t-ZrO2, +2% uniaxial strain parallel to [100]
functional: rigid-ion Morse (force field)
remark: doubtful: this method may have relaxed the cell to another structure than the given one
mean atomic volume: 11.1 Å^3/atom
expt.: unstrained ZrO2 (P42/nmc): volume = 11.13 Å³/atom (diffraction)

NbLaBa2O6 in C2/m, +1.5% uniaxial strain parallel to [001]
functional: GGA-PBE
mean atomic volume: 16.6 Å^3/atom
expt.: unstrained NbLaBa2O6 (C2/m): volume = 15.61 Å³/atom (300 K, diffraction)

SnSi5Ge6 in Pmm2, +1.5% uniaxial strain along [010]
functional: GGA-PBEsol
mean atomic volume: 22.6 Å^3/atom

ordered Cd0.6Hg0.4S in I-4m2
functional: Stillinger-Weber (force field)
mean atomic volume: 25.0 Å^3/atom

Cu2MgSe2 in P-4m2, -0.5% uniaxial strain parallel to [100]
functional: rSCAN
mean atomic volume: 19.5 Å^3/atom

ordered Al0.5Ga0.5N in P3m1
functional: PET-OMAD-S (machine-learned potential)
mean atomic volume: 10.9 Å^3/atom

HfSiTe in P4/nmm
functional: vdW-DF-cx
mean atomic volume: 21.7 Å^3/atom
expt.: volume = 21.84 Å³/atom (diffraction)

LaNiBN in P4/nmm, +2.4% biaxial strain in the (110) plane
functional: CHGNet 0.3.0 (machine-learned potential)
mean atomic volume: 13.4 Å^3/atom
expt.: unstrained LaNiBN (P4/nmm): volume = 13.29 Å³/atom (diffraction)

Zr2HfSe6 in P-3m1
functional: GGA-PBE
mean atomic volume: 23.8 Å^3/atom

MgHg2Te3 in I-4m2
functional: PET-OMAD-S (machine-learned potential)
mean atomic volume: 34.2 Å^3/atom

Al2GaBN4 in Pm
functional: GGA-PBE
mean atomic volume: 9.7 Å^3/atom

PbSiC2 in P3m1, -1.5% biaxial strain in the (10-10) plane
functional: GGA-PBE
mean atomic volume: 14.0 Å^3/atom

CuNiY2Mg in Cmmm
functional: revPBE
mean atomic volume: 21.5 Å^3/atom

TaLuO4 in P2/c, ε_biax = -1.5% in the (001) plane
functional: GGA-PBE
mean atomic volume: 12.3 Å^3/atom
expt.: unstrained TaLuO4 (P2/c): volume = 11.92 Å³/atom (diffraction)

ReMoTe4 in P-6m2, 6 GPa
functional: rev-vdW-DF2
mean atomic volume: 22.7 Å^3/atom

Bi3AlO6 in Imm2
functional: GGA-PBEsol
mean atomic volume: 14.3 Å^3/atom

Bi2In2Ni3 in C2/m
functional: r²SCAN
mean atomic volume: 19.2 Å^3/atom

Hf3Si3N8 in R3
functional: PET-OMat-S+D3(BJ) (machine-learned potential)
mean atomic volume: 11.6 Å^3/atom

rhombohedral AlBiO3
functional: r²SCAN
mean atomic volume: 11.1 Å^3/atom

HfAl2CaO6 in Imm2
functional: MACE-MPA-0 (machine-learned potential)
mean atomic volume: 10.2 Å^3/atom

fcc Mo
functional: GGA-PBEsol
mean atomic volume: 15.6 Å^3/atom
expt.: Mo (Im-3m): volume = 15.58 Å³/atom (diffraction)

MnP-type NiSi, ε_biax = -1.6% in the (001) plane
functional: PET-OMat-S (machine-learned potential)
mean atomic volume: 11.9 Å^3/atom
expt.: unstrained NiSi (Pnma): volume = 12.10 Å³/atom (diffraction)

ordered NiGe0.25Si0.75 in Pm, ε_biax = +0.8% in the (001) plane
functional: GFN1-xTB (tight binding)
remark: doubtful: it relaxed to a cell whose proportions differ from the given one's by over 8%
mean atomic volume: 13.9 Å^3/atom

Pb2GeSe3 in P3m1, P3m1 configuration, 33% heteroatomic pairs
functional: GGA-PBEsol
mean atomic volume: 26.0 Å^3/atom